crystal  space group  system  theory  remark  result  experimental value
fluorite-type LuH2  Fm-3m  -  PBEsol  -  bulk modulus 98 GPa  -
cristobalite-type BAsO4  I-4  +1.5% biaxial strain in the (001) plane, other dimensions held  GW (G0W0 from PBEsol)  -  calculated bandgap 7.66 eV  -
trigonal BeZnSe2 (beryllium zinc selenide)  P3m1  -  PBEsol  -  formation energy per atom -0.69 eV per atom  -
CoAgAl3  P3m1  -  PBEsol  -  D_calc 5.445 g/cm3; ⟨dNN⟩ 2.471 angstrom; cell parameter a 4.139 angstrom; unit-cell edge length c 5.093 angstrom; mean bond length between the Ag site and its 11 nearest neighbours 2.689 angstrom  -
C54 TiSi2  -  at 12 GPa  PET-OMAD-S (machine-learned potential)  -  V/N 12.8 A^3/atom  TiSi2 (Fddd) at ambient pressure: volume = 14.14 Å³/atom (diffraction)
orthorhombic NbMoN2 (niobium molybdenum nitride)  Pmm2  on the lattice of WMoN2  r²SCAN  -  λe-ph 0.525; 300 K electron mean free path 6.472 nm  -
tetragonal intermetallic AgAl  I41/amd  -  optB88-vdW  -  density of states N(E) averaged over approximately EF ± 0.2 eV 0.360 states/eV per atom; Fermi velocity averaged over the Fermi surface 10.45 10⁵ m/s  -
diamond (C)  -  +0.8% uniaxial strain along [001]  RPBE  -  V/N 5.8 A^3/atom  unstrained C (Fd-3m): volume = 5.67 Å³/atom (293 K, diffraction)
antifluorite Na2Se  Fm-3m  -  LDA  without LO-TO splitting  highest phonon wavenumber at q = 0 (without LO–TO splitting) 184 cm^-1  -
In2GaN3  Immm  -  PBEsol  -  isotropic aggregate VS 3.667 km s⁻¹; Debye temperature derived from elastic moduli 536.2 K  -
trigonal BaMg2P2 (barium magnesium phosphide)  P-3m1  -  PBEsol  -  V/N 24.5 A^3/atom  -
antifluorite Li2S  Fm-3m  -  PBEsol  -  V/N 15.1 A^3/atom  volume = 15.62 Å³/atom (diffraction)
NaPd  Fd-3m  -  PBE  doubtful  density of states N(E) averaged over approximately EF ± 0.2 eV 0.361 states/eV per atom  -
rhombohedral LaAlO3  -  +0.5% biaxial strain in the (0001) plane  PBE0@PBE  -  calculated smallest valence-to-conduction band gap at the same k-point 6.718 eV  unstrained LaAlO3 (perovskite, R-3c): band gap = 5.6 eV
RhNiAl2  P4/mmm  -  PBE  -  density of states N(E) averaged over approximately EF ± 0.2 eV 0.441 states/eV per atom; Fermi velocity averaged over the Fermi surface 4.633 10⁵ m/s; Hill-averaged shear modulus GH 77.22 GPa; E_Hill 202.0 GPa; elastic stiffness c11 239.5 GPa; elastic stiffness c12 138.1 GPa  -
B2 ScRu  -  -  PBE  -  density of states N(E) averaged over approximately EF ± 0.2 eV 0.935 states/eV per atom; Fermi velocity averaged over the Fermi surface 5.157 10⁵ m/s  -